Computed values

With DFT-r2SCAN, we obtain for Pb5SSe3Te [I4mm] (-1.5% uniaxial strain along [001]) an atomic volume of 30.0 Å^3/atom.

With r2SCAN+D3(BJ), we obtain for chalcopyrite magnesium silicon phosphide (uniaxial [110] strain of +1%) an average high-frequency dielectric constant of 7.730 and a n∞ (orientational average) of 2.780. Experiment gives unstrained MgSiP2 (I-42d) an electronic permittivity of 7.622 (single crystal, along c, ellipsometry).

With DFT-PBEsol, we obtain for Y2HfO3 [I4/mmm] an atomic volume of 12.9 Å^3/atom.

Calculations on GaW2C [R3m] ((0001) in-plane biaxial strain of +1.2%) with optB86b-vdW yield a DOS within ~0.2 eV of EF of 0.616 states/eV per atom and a Fermi velocity averaged over the Fermi surface of 4.749 10⁵ m/s.